Computed values

Formula, Space group, System, experiment, Theory, Remark, Result
Al, Fm-3m, "N migration by the interstitial mechanism, under 1 bar each of NH3 and H2, as if the solution stayed dilute and no compound formed", -, r²SCAN + harmonic transition-state theory, "this method missed its lab check on diffusivities; beyond the dilute limit, so only a formal value", "log10 P (permeability in atoms/m/s, T = 100 °C) 12.1; log10 P (permeability in atoms/m/s, T = 400 °C) 17.6; log10 P (permeability in atoms/m/s, T = 800 °C) 20.3"
4H-SiC, P63mc, "Te on C's site, on the 2a site with 4 Si neighbours at a mean 1.89 Å, with the pure elements as reservoirs", -, r²SCAN with HSE06 band edges, a lower state may be missing; not converged with the cell's size; not checked against measurements, defect formation enthalpy with the Fermi energy at midgap 6.86 eV; favoured charge state with the Fermi energy at the middle of the band gap 2 e
gaseous BH(NH3)⁻, -, "doublet, in loosely held pieces, anion of: amminehydridoboron", -, ωB97X-D3(BJ), the ion is at best metastable, minimum B-H distance 1.251 Å; r(B-N) 3.476 Å
loss of neutral CO from W(C6H6)(CO)3⁻ to form W(C6H6)(CO)2⁻ in the gas phase, -, -, -, ωB97M-V//ωB97X-D3(BJ), not checked against measurements, dissociation energy (T = 0 K) 1.41 eV
"Al0.67Sc0.33N (wurtzite), Ga content 25% of cation sites", -, "zero external stress, random alloy modelled by one Al20Sc16Ga12N48 SQS", -, r²SCAN+rVV10, the same calculation in HSE06 missed its lab check, calculated bandgap (counting any defect levels) 3.70 eV
B3 V2, "Cmcm, orthorhombic", -, "a = 3.06, b = 18.429, c = 2.984 Å (diffraction, on the paper's own axes)", RPBE, -, a 3.0574 Å; lattice parameter b 18.5053 Å; lattice parameter c 2.9958 Å
clean α-Al2O3(0001) surface, -, "ordered monolayer of the sulfonic acid C4H10O3S (R-SO3H → RSO3* + H*, R = butyl, H* on a surface anion)", -, r²SCAN+rVV10 on rev-vdW-DF2 geometries, "not checked against measurements; a small difference, which magnifies errors", "reaction energy ΔEr per molecule inserted into the monolayer (from 2.56 to 3.41 molecules/nm², negative if downhill) -3.1 eV; reaction energy ΔEr per molecule inserted into the monolayer (from 3.41 to 5.11 molecules/nm², negative if downhill) -2.0 eV"
gas-phase reaction BH2(OH) → BH2 + OH, -, -, -, a collision-limit estimate on ωB97M(2)//PBE0-D3(BJ), not checked against measurements, "log10 k∞ (s⁻¹), upper bound, 200 °C -52.4; log10 k∞ (s⁻¹), upper bound, 300 °C -40.1; log10 k∞ (s⁻¹), upper bound, 400 °C -31.4"